Simulation summary

compound; space group; system; expt.; theory; remark; result
BaAl2ZrO6; P-3m1; -; -; MACE-MPA-0 (machine-learned potential); -; lowest zone-center optical phonon frequency (negative if imaginary) 69.20 cm^-1
Ga3Al2N4P; Cm; +2% biaxial strain in the (010) plane; -; PET-OMat-S (machine-learned potential); -; lowest zone-center optical phonon frequency (negative if imaginary) 111.2 cm^-1
ordered SnSe0.5S1.5; R-3m; +2.4% biaxial (0001) strain at constant perpendicular cell length; -; DFT-PBEsol; without LO-TO splitting; highest optical phonon frequency at Γ 300 cm^-1
Ti4RuPd; P4/mmm; -2% biaxial strain parallel to (001); -; DFT-PBEsol; -; "elastic strain energy 10.20 meV per atom; mean in-plane stress σ_∥ (positive = tensile) -5.107 GPa"
CsRb2Cl3; P-3m1; -; -; DFT-r2SCAN; -; formation energy from the elements -2.22 eV atom⁻¹
GaAl2P3; P3m1; under an applied pressure of 8 GPa; -; HSE06+BSE; -; RI at 589 nm (incl. excitons) 3.188
LiLuSiCO6; R3; -; -; DFT (LDA); doubtful: the cell and its end members may not have kept one structure; E_mix (ref. LiLuC2O6 and LiLuSi2O6, both R-3) 147.8 meV per atom
Ba2Zn3CdO6; C2; -; -; DFT-r2SCAN; -; "highest Γ-point phonon frequency of the simulation cell 590.6 cm^-1; E_mix (ref. BaZn2O3 and BaCd2O3, both Immm) 18.25 meV per atom"
TiNi4Cu; F-43m; at the lattice parameters of ScNi4Cu; -; DFT-HSE06; -; lowest zone-center optical phonon frequency (negative if imaginary) 82.60 cm^-1
Ga4NAs2P; I-42m; -; -; DD-RSH-CAM+SOC; -; calculated energy gap 0.82 eV
LiAlS2; P-4m2; -; -; TM; doubtful; directional harmonic mean hole mass ⟨1/m_h*⟩⁻¹ 1.208 m_0
In3Ga3Al2P8; R3m; -; -; PET-OMAD-S (machine-learned potential); -; formation energy from the elements -0.34 eV atom⁻¹
Cd4SeSPo2; I-4; -; -; sX-LDA; -; calculated minimum vertical band gap 0.362 eV
Na2LaBiS4; P2/m; -; -; SevenNet-l3i5 (machine-learned potential); -; volume per atom 25.2 Å³/atom
zinc-blende BP; F-43m; -; volume 11.68 Å³/atom (diffraction); r²SCANh; -; volume per atom 11.6 Å³/atom
ordered NbSe1.5Te0.5; P-6m2; -; -; SCAN+rVV10; -; volume per atom 23.5 Å³/atom
Cs4TlI4Cl; I4; +0.8% axial strain in the [100] direction; -; PET-OMAD-S (machine-learned potential); -; lowest zone-center optical phonon frequency (negative if imaginary) 19.28 cm^-1
Hf8In; I4/mmm; -; -; DFT-PBEsol; -; formation energy from the elements -0.07 eV atom⁻¹
Zr3Au2In; P4/mmm; -; -; HSE03+SOC; -; D(E) averaged from about 0.2 eV below to about 0.2 eV above E_F 0.778 states/eV per atom
PbCd4Te4Se; Imm2; -; -; DFT-PBEsol; -; volume per atom 35.1 Å³/atom
AgZn2I5; P1; under an applied pressure of 3 GPa; -; DFT-r2SCAN; -; total (electronic + ionic) dielectric constant 8.6
K2SiCl6; Fm-3m; -; -; N12; -; bulk modulus K 13 GPa
MgNiO2; P4/mmm; -; -; r²SCAN+rVV10; -; net magnetic moment μ 0.50 μ_B/atom
ordered Sc0.8In0.2N; I4/m; -; -; DFT-PBEsol; -; bulk modulus K 205 GPa
CuRh3Al4; Pmmm; -; -; DFT-HSE06; -; lowest zone-center optical phonon frequency (negative if imaginary) 64.93 cm^-1
H2SeCl; P1; -; -; r²SCAN+D3(BJ); -; volume per atom 19.5 Å³/atom
MnPtO4; I41md; -; -; TASK; -; net magnetic moment μ 0.00 μ_B/atom
BeAu2GeO4; I-4; -; -; PBEsol+D3; -; D(E) averaged from about 0.4 eV below to about 0.4 eV above E_F 0.497 states/eV per atom
RbMoF6; R-3; -; -; r²SCAN+rVV10; -; volume per atom 15.1 Å³/atom
ordered ZnS0.4Te0.6; I-4m2; -; -; DFT-r2SCAN; -; formation energy from the elements -0.69 eV atom⁻¹
Sr4ZnAl; P4/mmm; on the lattice of Ca4ZnAl; -; DFT-PBEsol; doubtful; D(E) averaged from about 0.2 eV below to about 0.2 eV above E_F 0.546 states/eV per atom
TiGeO4; I-4m2; -; -; rev-vdW-DF2; doubtful; electron effective mass 1.02 m_0